Simulation summary

trigonal Mg₄GeHfO₈ [P3m1] by HSE06@PBE → calculated electronic band gap 5.24 eV
Ge3Sn [P-4m2], -1.2% uniaxial strain along [110] by TPSS → volume 26.5 Å3/atom
monoclinic Fe₂PtNi [P2/m] by SCAN (remark: doubtful: it includes the strain energy of another functional's geometry) → heat of formation -0.21 eV/atom
VNbCSi [R3m], -1.5% biaxial strain in the (0001) plane by DFT-PBE → N(E) within ~0.2 eV of EF 0.934 states/eV per atom, mean carrier speed at the Fermi energy 3.320 10⁵ m/s, E_strained − E_unstrained 4.825 meV per atom, mean in-plane normal stress in the tension-positive convention -3.748 GPa
tetragonal Th₂N₂S [I4/mmm] by DFT-PBEsol (remark: doubtful: the cell is unstable against strain in DFT) → elastic constant C11 213.9 GPa, elastic constant C12 59.67 GPa, elastic constant C13 36.35 GPa, elastic constant C33 133.8 GPa, elastic constant C44 -10.32 GPa
tetragonal LiBGeO₄ [I4̄] by HSEsol → calculated direct band gap 6.988 eV
hexagonal CdZnAsF [P6̄m2], 6 GPa by DFT-PBEsol → N(E) within ~0.2 eV of EF 0.127 states/eV per atom
monoclinic Ti₂ZrMoC₄ [C2/m], under biaxial strain of -0.5% in the (001) plane by DFT-r2SCAN → unit-cell edge length a 10.32 Å, unit-cell parameter b 3.120 Å, cell parameter along the c axis 5.447 Å, crystallographic density Dx 6.365 g/cc, mean nearest-neighbour distance 2.175 Å, smallest first-neighbour distance of titanium 2.148 Å
trigonal AuSb₂GaTe₅ [P3̄m1], 33% unlike-species pairs, P3̄m1 ordering by rVV10 → heat of formation -0.10 eV/atom
hexagonal manganese silicide [P6₃/mmc] by SCAN (remark: doubtful: it includes the strain energy of another functional's geometry) → relative energy E_rel (reference: P213 structure) 587.6 meV per atom
hexagonal Cu₂SSe [P6̄m2] by DFT-PBE → volume 19.1 Å3/atom
rhombohedral LiYTe₂ [R3̄m] by PET-OMat-S (machine-learned potential) (remark: without LO-TO splitting) → highest Γ-point phonon frequency 220 cm⁻¹
beta′-CdAg, at the lattice parameters of MgAg by DFT-PBEsol → bulk modulus B0 111 GPa
tetragonal lanthanum copper oxysulfide [P4/nmm], -1.5% [110] uniaxial strain by WC → calculated direct band gap 1.569 eV; vs experiment: unstrained LaCuOS (tetragonal, P4/nmm): band gap = 3.14 eV (direct)
TiSSe, freestanding sheet by DFT-PBEsol → E_vac − EF 5.42 eV
In4PAs2Sb [R3m] by r²SCAN+D4 → volume 29.1 Å3/atom
4H-stannic sulfide [P6₃mc] by GW (G₀W₀@PBE) → calculated electronic band gap 1.91 eV; vs experiment: band gap = 2.22 eV (4-layer polytype, optical absorption)
orthorhombic Hf₃ZrN₄ [Imm2], +2% [010] uniaxial strain by DFT (LDA) → N(E) within ~0.2 eV of EF 0.273 states/eV per atom
orthorhombic zinc germanium dinitride by DFT-PBE → longest N bond length in the first coordination shell 2.070 Å
hexagonal cadmium(II) sulfide by PBE+D3(BJ) (remark: without LO-TO splitting) → highest Γ-point phonon frequency 295 cm⁻¹; vs experiment: CdS (F-43m): highest zone-centre phonon = 246 cm⁻¹ (film, 4.1 nm, 100 K, in situ resonant Raman)
orthorhombic tantalum(V) oxide [Cmmm], under biaxial strain of +0.75% in the (001) plane by DFT-PBE (remark: without LO-TO splitting) → highest Γ-point phonon frequency 802 cm⁻¹
clinoenstatite (magnesium metasilicate) [P2₁/c] by DFT-r2SCAN → calculated electronic band gap 5.64 eV; vs experiment: MgSiO3 (enstatite, Pbca): band gap = 8.8 eV (300 K, normal-incidence specular reflectance)
tetragonal magnesium titanium trioxide [P4mm] by mBJ (remark: doubtful) → direction-averaged hole mass mh (harmonic mean) 1.918 m₀
monoclinic Li₄MgZnSiGeO₈ [Pm], 1.5 GPa by DFT-PBEsol → longest Ge bond length in the first coordination shell 1.772 Å, volumetric strain -1.596 %
trigonal GaAl₂PAs₂ [P3m1], under biaxial strain of +1.5% in the (0001) plane by optB88-vdW → calculated direct band gap 0.811 eV
monoclinic TiTaSiGe [Cm] by revPBE → volume 16.3 Å3/atom
rhombohedral HgZnSSe [R3m] by SevenNet-l3i5+D3(BJ) (machine-learned potential) (remark: without LO-TO splitting) → highest Γ-point phonon frequency 274 cm⁻¹
orthorhombic Cs₄HFBr₂ [Cmmm], under biaxial strain of -3.6% in the (010) plane by DFT-PBE → longest Cs bond length in the first coordination shell 3.045 Å, ε⊥ (normal to the (010) plane) 3.209 %
tetragonal MoReS₆ [P4/m] by MACE-MPA-0 (machine-learned potential) → volume 21.0 Å3/atom
wurtzite GaN [P63mc], at 12 GPa by GFN1-xTB (tight binding) → volume 11.7 Å3/atom; vs experiment: GaN (P63mc) at ambient pressure: volume = 11.52 Å³/atom (diffraction)
B2 rubidium iodide, under biaxial strain of +2% in the (001) plane by PET-MAD-S 1.6+D3(BJ) (machine-learned potential) (remark: without LO-TO splitting) → highest Γ-point phonon frequency 63 cm⁻¹; vs experiment: RbI (Fm-3m): highest zone-centre phonon = 76 cm⁻¹ (film, far-infrared transmission)
orthorhombic In₂AlN₃ [Cmc2₁], under biaxial strain of +2% in the (001) plane by SevenNet-0 (machine-learned potential) → volume 14.4 Å3/atom